Simulation summary

crystal, space group, theory, remark, enthalpy of formation [eV per atom], observed
Cu2Ga2HfSnO8, No. 44, r2SCAN, -, -1.82, -
filled skutterudite LaFe4P12, -, LDA, -, -0.82, -
ScBr2, No. 225, r2SCAN, -, -1.52, -
half-Heusler TiFeSb, -, PBEsol, -, -0.42, -
KLiS2, No. 156, PBE+D3, doubtful: it includes the strain energy of another functional's geometry, -0.93, -
Ni3Sb, No. 194, revPBE, doubtful: it includes the strain energy of another functional's geometry, -0.08, "Ni3Sb (δ, Pmmn): formation enthalpy = -75.3 kJ/mol, or -0.195 eV/atom"
BaSc2SnO6, No. 155, PBE, -, -2.64, -
L12 lanthanum tristannide, -, PET-OMat-S (machine-learned potential), -, -0.58, "formation enthalpy = -243 kJ/mol (give or take 0.021, by direct calorimetry)"
pyrite-type PtSb2, Pa-3, PBE, -, -0.46, "formation enthalpy = -161 kJ/mol (at 298 K, by direct synthesis calorimetry)"
ZrGeSi2Se8, No. 82, MACE-MPA-0 (machine-learned potential), -, -0.36, -
Lu2FeB2C2, Ibam, PBE, -, -0.08, -
YSc4AlN6, No. 8, r2SCAN, -, -1.94, -
Ge2BiSb3Se8, No. 21, PBE+rVV10L, doubtful: it includes the strain energy of another functional's geometry, -0.19, -
y-YPS, -, MACE-MPA-0 (machine-learned potential), -, -3.38, -
SrCo6Si6, No. 72, PBE, -, -0.49, -
CoMnB2, Amm2, SevenNet-l3i5 (machine-learned potential), -, -0.40, -